Simulation summary

| compound | symmetry | system | functional | remark | result | expt. |
|---|---|---|---|---|---|---|
| cubic Cs2AgYCl6 | Fm-3m, #225 | - | GGA-PBEsol | - | average volume per atom 29.5 Å³ per atom | - |
| tetragonal BaTiO3 | - | +1% (100) biaxial strain | r²SCAN | without LO-TO splitting | highest Γ-point phonon frequency 567 1/cm | unstrained BaTiO3 (tetragonal perovskite, P4mm): highest zone-centre phonon 520 cm⁻¹ (powder, 300 K, Raman spectroscopy) |